DFT results

HSE06 run on cubic neodymia (remark: 4f levels left out) finished: calculated minimum vertical gap between the valence and conduction bands = 5.17 eV, calculated band gap with SOC = 5.10 eV [measured: Nd2O3 (C-form, Ia-3): optical gap 4.0 eV (film, 298 K, UV absorption edge)]
r²SCAN+rVV10 run on tetragonal LiIn2AsTe2 (I-4m2, #119) finished: shear modulus = 15 GPa, E = 40 GPa
HSE06 run on orthorhombic K2MgZn5O7 (Pmn2_1, #31) finished: formation energy from the elements = -1.63 eV per atom
r2SCAN run on rhombohedral tungstic oxide (R3, #146) finished: mean atomic volume = 17.0 Å^3/atom [measured: WO3 (P21/c): volume 13.22 Å³/atom (diffraction)]